Simulation summary

formula, space group, theory, bulk modulus [GPa], measured
Ni6SnW, P4/mmm, HISS, 221, -
GeKSb, R3m, PBEsol, 28, -
As4CdGeIn2, I-42m, PET-OMat-S+D3(BJ) (machine-learned potential), 55, -
ordered Mg0.5Cd0.5Se, P-4m2, PBEsol, 50, -
ordered Hf0.5Ti0.5GaSb, Imma, PBEsol, 99, -
ordered ZrTiSi0.25Ge0.75, I4mm, PBEsol, 139, -
Pd3PtTe4, C2/m, r²SCAN, 109, -
F8HfTh, I-4m2, PBEsol, 61, -
BCuTi, Cmcm, HSE06, 187, -
Nb2Si2W, P4/mbm, PBEsol, 227, -
BaSi2 (barium disilicide), P4332, PET-OMAD-S (machine-learned potential), 51, BaSi2 (Pnma): bulk modulus 27.9 GPa
AsSiW6, Pm-3, PBEsol, 283, -
CaMgAsI, R-3m, rVV10, 28, -
ZnTiO3 (zinc metatitanate), Cmc21, PBEsol, 160, -
ordered Na0.5Li0.5CuS, Imm2, PBEsol, 54, -
ScVO4, Cmcm, SevenNet-0+D3(BJ) (machine-learned potential), 82, "ScVO4 (zircon, I41/amd): bulk modulus 178 GPa (300 K, high-pressure powder XRD)"
AlCdO4Sc, R3m, PET-OMAD-S (machine-learned potential), 165, -
ordered Hf0.25Zr0.75Se0.25Te1.75, Pm, rVV10, 29, -
SrMgAg2Zn2, P-3m1, PBEsol, 54, -
AlAsBi3In3, Pmm2, PBEsol, 41, -
Ag2AuHf3Zn6, Immm, PBEsol, 128, -
Cu2Mo, P6/mmm, PBEsol, 212, -
BaAu2In2, I4/mmm, HSE12s, 54, -
Pd7Ga, Fm-3m, GFN1-xTB (tight binding), 142, -
AsCsF6K, P3m1, PBEsol, 12, -
B6NP5, P3m1, PET-MAD-S 1.6 (machine-learned potential), 184, -
YPdAs, P-6m2, PBEsol, 112, -
CaMgAsCl, R-3m, PET-OMAD-S+D3(BJ) (machine-learned potential), 43, -
CdInNSc2, P4/mmm, MACE-MPA-0 (machine-learned potential), 86, -
TaNbCu3Al3, P4mm, HSE06, 142, -
Au2CaSe2SnTe2, C2, PBEsol, 20, -
AlN (aluminum nitride), R3m, r²SCAN, 212, "AlN (4-coordinated, P63mc): bulk modulus 194 GPa"